| crystal | symmetry | case | functional | bulk modulus K [GPa] | lab value |
|---|---|---|---|---|---|
| α-AgGaO2 | R-3m | - | r²SCAN+rVV10 | 166 | bulk modulus 169 GPa (3-layer polytype, powder, synchrotron XRD to 9.7 GPa) |
| OsIrB2 | P-6m2 | - | r2SCAN | 351 | - |
| Mn2CrSi | Fm-3m | - | PBE | 265 | - |
| Ti6Si2B | P-62m | - | PBE | 150 | - |
| Tm2AlSi2 | Immm | - | PBE | 92 | - |
| Tl4Sb2Te5 | R-3m | - | r²SCAN+rVV10 | 29 | - |
| NaInSn | Pnma | - | r2SCAN | 33 | - |
| SrEuRu4P4 | P4/mmm | - | r2SCAN | 95 | - |
| YB3O6 | Ibam | - | r2SCAN | 155 | - |
| W4Re2C5 | R-3m | - | r2SCAN | 407 | - |
| KIrIn5 | P4/mmm | - | r2SCAN | 50 | - |
| Zr2BiAs | P63/mmc | - | r2SCAN | 107 | - |
| NaB3O5 | P1 | - | r2SCAN | 55 | - |
| Sc2SnH2 | I4/mmm | - | r2SCAN | 87 | - |
| CeFe2P2 | I4/mmm | - | r2SCAN | 89 | - |
| LuPO4 | P4/nbm | - | r2SCAN | 178 | LuPO4 (I41/amd): bulk modulus 169.3 GPa (Hill average of elastic constants measured by Brillouin scattering) |
| Mg2Ni3Ge | R-3m | - | r2SCAN | 132 | - |
| SmRh3B2 | P6/mmm | - | PBE | 207 | - |
| GdCoIr2B2 | P6222 | - | r2SCAN | 231 | - |
| HfPd6Tl | P-6m2 | - | r2SCAN | 170 | - |
| RbKNaSb | F-43m | - | r²SCAN+rVV10 | 18 | - |
| CrHf2CN2 | C2/m | - | r2SCAN | 251 | - |
| Hg3Au2S4 | C2/c | - | r²SCAN+rVV10 | 34 | - |
| Ba3In2P4 | C2/c | - | r2SCAN | 44 | - |
| Sc2Ni3Si | P63/mmc | - | PBE | 143 | - |
| Mg5TeO6(TeO3)2 | R3 | - | r²SCAN+rVV10 | 56 | - |
| ReO2 | Fm-3m | spin-paired calculation | PBE | 315 | - |
| GdHTe | P-6m2 | - | r2SCAN | 71 | - |
| CsCuNpSe2S | Cmcm | - | r2SCAN | 33 | - |
| Zr3TaNi2 | Fmm2 | - | PBE | 141 | - |
| AlMoO4 | P-1 | - | r²SCAN+U | 230 | - |
| TaWB3 | Cmcm | - | PBE | 319 | - |